- tetragonal SnTe2 (No. 139): r2SCAN+rVV10 ΔHf -0.12 eV per atom
- tetragonal V3Si (No. 123): r2SCAN ab-plane electron-phonon resistivity at 300 K 42.02 μΩ cm, phonon resistivity ρph parallel to c at T = 300 K 35.01 μΩ cm, λe-ph 0.528, electron mean free path λ (300 K) 3.196 nm; vs expt.: V3Si (A15, Pm-3n): resistivity = 89 μΩ cm (polycrystal, 298 K, stoichiometric, arc-melted); V3Si (Pm-3n): electron–phonon coupling constant = 0.9; V3Si (cubic, Pm-3n): resistivity = 97 μΩ cm
- tetragonal Pb2SrBaO6 (No. 121): HSE06 average volume per atom 15.0 Å^3/atom
- tetragonal CuAg2PSe4 (No. 82): PET-MAD-S 1.6 (machine-learned potential) ΔHf -0.18 eV per atom
- monoclinic In2CaS3O (No. 8): SevenNet-l3i5 (machine-learned potential) wavenumber of the lowest-lying optical phonon at the Brillouin zone centre (negative if imaginary) 51.84 cm^-1
- hexagonal Al3Pd2La (No. 191): HSE12s density of electronic states g(E) within roughly 0.2 eV on either side of the Fermi level 0.399 states/eV per atom
- tetragonal MgCaRb2Sb2 (No. 115): AM05+SOC ΔHf -0.65 eV per atom
- TiRu2In (Fm-3m): rev-vdW-DF2 average volume per atom 15.7 Å^3/atom
- rhombohedral AuFeF6 (No. 148): MACE-MPA-0 (machine-learned potential) wavenumber of the lowest-lying optical phonon at the Brillouin zone centre (negative if imaginary) -75.81 cm^-1
- monoclinic Ag2La2O5 (No. 12), pressurized to 2 GPa: rev-vdW-DF2 computed bandgap 0.00 eV
- rhombohedral Zn3BeS3Se (No. 160): r2SCAN wavenumber of the lowest-lying optical phonon at the Brillouin zone centre (negative if imaginary) 89.72 cm^-1, lattice thermal conductivity κL along c at 300 K 16.86 W/(m·K)
- tetragonal RhPdSc2 (No. 123): PBEsol (remark: without LO-TO splitting) ω_max(Γ) 282 cm^-1
- beta-NaS, under biaxial strain of +1% in the (0001) plane: PBEsol (remark: without LO-TO splitting) ω_max(Γ) 442 cm^-1; vs expt.: unstrained NaS (P63/mmc): highest zone-centre phonon = 450 cm⁻¹ (powder, Raman)
- CaTlN (P4/nmm): PBEsol average volume per atom 18.8 Å^3/atom
- orthorhombic V3HfO8 (No. 71): SevenNet-0 (machine-learned potential) Γ-point frequency of the computational cell's topmost phonon branch 713.7 cm^-1
- monoclinic Rh2Ba2Si3Ge3 (No. 5), -2.25% uniaxial strain parallel to [001]: PBEsol (remark: without LO-TO splitting) ω_max(Γ) 357 cm^-1